Formula & Symmetry & Case & expt. & Functional & Remark & Result \\
\hline
RhSn$_2$ & Fm$\bar{3}$m & - & - & r²SCAN & - & bulk modulus K 114 GPa \\
C$_7$H$_6$As$_2$ & P2$_1$ & in the unit cell of C$_7$H$_6$P$_2$ & - & DSH & - & calculated E$_{gap}$ 3.49 eV \\
Mg3Y3PtAuAl & P-6 & - & - & r²SCAN & - & volume 22.5 A^3/atom \\
Rb$_2$KAg$_3$Sb$_2$ & R$\bar{3}$m & -1% isotropic strain within the (10$\bar{1}$0) plane & - & PBEsol & doubtful & m$_h$* (harmonic average over directions) 0.621 m_0 \\
hexagonal SrNiO$_3$ & - & 6 GPa & SrNiO3 (P63/mmc) at ambient pressure: a = 5.354, c = 4.856 Å (powder X-ray diffraction) & HSE06 & - & lattice parameter a 5.289 Å; unit-cell parameter c 4.675 Å; calculated density 5.698 g/cm3; nearest-neighbor distance averaged over all atoms 2.001 Å; distance from nickel to the closest atom in its first coordination shell 1.840 Å; d$_{max}$ from Ni to its first coordination shell 1.840 Å \\
K4Mg2SnSi & Amm2 & - & - & r²SCAN & - & v$_t$ (polycrystal) 2.141 km/s; Θ$_D$ (elastic) 212.8 K \\
Ir$_{21}$B$_6$Sn$_2$ & Fm$\bar{3}$m & - & - & PBEsol & - & DOS within ~0.4 eV of E$_F$ 0.664 states/eV per atom \\
Cu$_2$HgTiSeTe$_3$ & Cm & - & - & r²SCAN & - & ΔE$_f$ -0.38 eV atom⁻¹ \\
K$_2$TeO$_4$ & I4/mmm & - & - & PBEsol & - & lowest q = 0 optical phonon frequency ν$_{opt}$ (minus sign if imaginary) 131.0 cm^-1; average electronic part of the relative permittivity 3.591; n$_∞$ (orientational average) 1.895 \\
PbZn$_7$O$_8$ & P3m1 & - & - & r2SCAN+rVV10 & - & CBM effective mass 0.63 m_0 \\
NaCl-type LaS & - & - & - & r²SCAN & - & DOS within ~0.2 eV of E$_F$ 0.563 states/eV per atom; average v$_F$ 7.121 10⁵ m/s; shear modulus (VRH average) 42.40 GPa; Hill Young's modulus E$_H$ 109.0 GPa; elastic stiffness coefficient c$_{11}$ 202.2 GPa; elastic stiffness coefficient c$_{12}$ 25.68 GPa \\
stannite-type Cu$_2$HgSiTe$_4$ & - & - & - & GW (G₀W₀@r2SCAN) & - & calculated minimum direct energy gap 0.662 eV \\
VCo$_5$Ga$_6$ & Immm & +3% isotropic strain within the (010) plane & - & MS-PBEl & - & DOS within ~0.4 eV of E$_F$ 0.447 states/eV per atom; spin polarization around the Fermi energy 20.00 %; maximum site-projected spin moment 1.898 Bohr magnetons \\
BaSrRu$_2$O$_6$ & Imm2 & - & - & MACE-MPA-0 (machine-learned potential) & - & lowest q = 0 optical phonon frequency ν$_{opt}$ (minus sign if imaginary) -30.82 cm^-1 \\
MoCu$_5$ & P$\bar{6}$2m & - & - & r²SCAN & - & calculated density 9.351 g/cm3; nearest-neighbor distance averaged over all atoms 2.562 Å; lattice parameter a 4.461 Å; unit-cell parameter c 4.261 Å; avg. NN distance at the Cu site (12 neighbors) 2.585 Å \\
chalcopyrite AgGaS2 & I-42d & - & refractive index 2.32 (chalcopyrite) & mBEEF & - & absorption edge at α = 10 μm⁻¹ 2.980 eV; optical reflectance for 589 nm light 20.94 %; optical constant n at 589 nm 2.679; extinction coefficient κ (λ = 589 nm) 0.142; optical constant n at 193 nm 2.404; extinction coefficient κ (λ = 193 nm) 1.525 \\
WIrO$_4$ & Cmmm & -0.5% isotropic strain within the (100) plane & - & PBEsol & - & DOS within ~0.2 eV of E$_F$ 0.262 states/eV per atom; ΔE vs. the undeformed cell 1.208 meV per atom; average of the two in-plane principal stresses (tension taken as positive) -3.232 GPa \\
Fe$_2$NiAlC & P4/mmm & - & - & PBEsol+DMFT & - & largest paramagnetic-state d-shell local moment at long times 0.757 Bohr magnetons; max. instantaneous d moment 1.841 Bohr magnetons; mass enhancement m*/m 2.119 \\
MnBSbO & Pmc2$_1$ & - & - & r²SCAN & - & net magnetic moment μ 0.00 μB per atom \\
Cu$_4$AgAl$_5$ & P4/mmm & uniaxial strain ∥ [110]: +2.4%, transverse dimensions constant & - & HSE06 & - & DOS within ~0.2 eV of E$_F$ 0.258 states/eV per atom; ΔE vs. the undeformed cell 5.170 meV per atom; applied uniaxial stress (σ > 0 for tension) 4.654 GPa \\
PtNb$_2$Se$_6$ & C2/m & +0.8% isotropic strain within the (010) plane & - & rev-vdW-DF2 & - & volume 22.2 A^3/atom \\
CaK$_2$Se$_2$ & P$\bar{3}$m1 & +1.6% isotropic strain within the (10$\bar{1}$0) plane & - & HSE06 & - & calculated minimum direct energy gap 2.948 eV; ΔE vs. the undeformed cell 1.632 meV per atom; average of the two in-plane principal stresses (tension taken as positive) 0.485 GPa \\
Ta$_3$B$_4$ & Immm & uniaxial strain ∥ [001]: +1.5%, transverse dimensions constant & - & r²SCAN & - & DOS within ~0.2 eV of E$_F$ 0.252 states/eV per atom; ΔE vs. the undeformed cell 4.117 meV per atom; applied uniaxial stress (σ > 0 for tension) 8.422 GPa \\
Sc$_4$GaC$_2$Sb & P$\bar{6}$m2 & - & - & BEEF-vdW & - & DOS within ~0.2 eV of E$_F$ 0.350 states/eV per atom \\
RuNiAl$_2$ & P4/mmm & - & - & HSE06 & - & volume 12.5 A^3/atom \\
Pt$_3$Ir$_2$Co$_5$ & P3m1 & +0.75% isotropic strain within the (0001) plane & - & r²SCAN & - & (0001) out-of-plane strain -0.669 % \\
Sb4SSe3Te2 & R3m & - & - & vdW-DF-cx & - & m$_h$* (harmonic average over directions) 0.697 m_0 \\
Ca4Zn2N2AsP & Pm & - & - & HSE06 & - & calculated E$_{gap}$ 1.57 eV \\
TiVInC & P6$_3$mc & - & - & r²SCAN & - & ΔE$_f$ -0.64 eV atom⁻¹ \\
B$_2$S$_2$O$_9$ & C2 & under biaxial strain of +1.5% in the (001) plane, other dimensions fixed & - & rev-vdW-DF2 & doubtful & m$_h$* (harmonic average over directions) 2.870 m_0 \\
SrAg$_4$Zn & P$\bar{6}$m2 & - & - & SevenNet-0 (machine-learned potential) & - & ΔE$_f$ -0.20 eV atom⁻¹ \\
C$_5$H$_4$P$_2$O$_3$Se$_2$ & P$\bar{1}$ & 2 GPa & - & vdW-DF3-opt1 & - & calculated minimum direct energy gap 1.371 eV \\